{"compound": "MgLu₂HfO₆", "space_group": "R3̄, no. 148", "method": "HSEsol", "calculated smallest direct gap [eV]": 6.002, "hole mass (harmonic mean over directions) [m_e]": 3.140, "shear modulus (Hill average) [GPa]": 75.94, "Young's modulus (Hill average) [GPa]": 188.4, "elastic constant C11 [GPa]": 350.9, "elastic constant C12 [GPa]": 125.5}
{"compound": "ordered Mg₀.₅Hg₀.₂₅Zn₀.₂₅Se", "space_group": "P4̄m2, no. 115", "method": "hybrid DFT (HSE06)", "calculated smallest direct gap [eV]": 1.986, "hole mass (harmonic mean over directions) [m_e]": 0.400}
{"compound": "Ba₂O", "space_group": "P4/nmm, no. 129", "method": "r2SCAN+SOC", "remark": "doubtful: the gap is so narrow that the bands may be crossed or inverted", "calculated smallest direct gap [eV]": 0.024}
{"compound": "c-trihafnium tetranitride", "system": "-3% [110] uniaxial strain", "method": "hybrid DFT (HSE06)", "calculated smallest direct gap [eV]": 1.879, "energy relative to the unstrained cell [meV/atom]": 11.46, "uniaxial stress, positive in tension [GPa]": -12.00, "measured": "unstrained Hf3N4 (cubic Th3P4 type, I-43d): band gap = 1.8 eV (nearly direct; spectroscopy combined with theory, soft X-ray spectroscopy)"}
{"compound": "RbGaF₄", "space_group": "P4/mmm, no. 123", "method": "DD-RSH-CAM", "calculated smallest direct gap [eV]": 12.61}
{"compound": "o-hafnium dioxide", "space_group": "Pca2₁, no. 29", "system": "-4.5% [001] uniaxial strain", "method": "DFT (r2SCAN)", "calculated smallest direct gap [eV]": 4.936, "measured": "unstrained HfO2 (monoclinic, P21/c): smallest direct gap = 5.61 eV (powder, 300 K, diffuse reflectance)"}
{"compound": "ordered CdSn₀.₅Si₀.₅P₂", "space_group": "I4̄, no. 82", "system": "(110) in-plane biaxial strain of +2.4%, no out-of-plane cell relaxation", "method": "HISS+SOC", "calculated smallest direct gap [eV]": 2.018}
{"compound": "KNa₂Sb", "space_group": "Fm3̄m, no. 225", "system": "biaxial ε∥ = -1.6%, (001) plane", "method": "DFT-PBEsol", "calculated smallest direct gap [eV]": 0.818, "measured": "KNa2Sb (cubic, Fm-3m): band gap = 1.0 eV (p-type photocathode)"}